Computed values

monoclinic HfZr2O6 in No. 5, -1.2% uniaxial strain along [100] by PBE → average volume per atom 25.3 Å³ per atom
cubic Cs2CuBiCl6 in No. 225, at 4 GPa by PBE → calculated bandgap 0.76 eV
rhombohedral ScCl3 in No. 148, +1.5% biaxial strain in the (0001) plane by PBE+D3(BJ) → length of lattice vector a 6.447 Å, unit-cell edge length c 17.62 Å, mass density 2.377 g/cm³, ⟨d_NN⟩ 2.498 Å, d_min(Sc–first shell) 2.498 Å, maximum distance from Sc to its first-shell neighbors 2.499 Å [lab value: unstrained ScCl3 (D0_5 type, R-3): density = 2.39 g/cm³; unstrained ScCl3 (R-3): a = 6.378, c = 17.79 Å (293 K, diffraction)]
Ga2Al2B3As7 in I-4m2, at 5 GPa by PBEsol → reciprocal of the direction-averaged inverse hole effective mass 0.202 mₑ